Compound & Symmetry & Case & experimental value & Functional & Volume [Å³/atom] \\
\hline
tetragonal TiHfCaBaO$_{6}$ & I-4 & - & - & MACE-MPA-0 (machine-learned potential) & 13.2 \\
CoGe2 & Cmce & - & - & AM05 & 14.0 \\
cubic ZnFe$_{5}$O$_{8}$ & F-43m & uniaxially strained by +1.2% along [110] & - & PET-OMat-S (machine-learned potential) & 11.3 \\
MnZnPI & Cm & +1.5% biaxial strain in the (010) plane & - & PET-OMat-S (machine-learned potential) & 27.5 \\
Ba2Zr2Ti3O12 & R-3 & +3% uniaxial strain along [11-20] & - & SevenNet-l3i5+D3(BJ) (machine-learned potential) & 13.0 \\
W2MoSi6 & C222 & +2.4% biaxial strain in the (100) plane & - & DFT-PBEsol & 13.8 \\
tetragonal NbTiSr$_{2}$O$_{6}$ & P4/mmm & at a pressure of 8 GPa & - & MACE-MPA-0 (machine-learned potential) & 12.5 \\
fluorite CdF$_{2}$ & - & uniaxially strained by -3% along [110] & unstrained CdF2 (Fm-3m): volume 13.03 Å³/atom (diffraction) & PET-OMat-S (machine-learned potential) & 13.7 \\
tetragonal WGeSi & I4mm & +3% biaxial strain parallel to (001) & - & DFT-PBEsol & 14.9 \\
trigonal Mn$_{6}$SrB$_{4}$ & P-3m1 & - & - & DFT-PBE & 13.3 \\
NbCo2Al & P4/mmm & - & - & SevenNet-0 (machine-learned potential) & 13.1 \\
triclinic Sn$_{2}$SiGeO$_{8}$ & P1 & -0.8% biaxial strain parallel to (010) & - & PET-MAD-S 1.6 (machine-learned potential) & 17.8 \\
rhombohedral ZnMg$_{6}$S$_{7}$ & R-3m & - & - & DFT-PBE & 17.7 \\
B2 ZrCu & - & - & - & rSCAN & 17.2 \\
trigonal Pb$_{2}$Al$_{2}$La & P-3m1 & - & - & PBE+D3(BJ) & 27.8 \\
monoclinic CO$_{2}$ & C2 & - & CO2 (Pa-3): volume 14.82 Å³/atom (150 K, diffraction) & DFT-PBEsol & 9.2 \\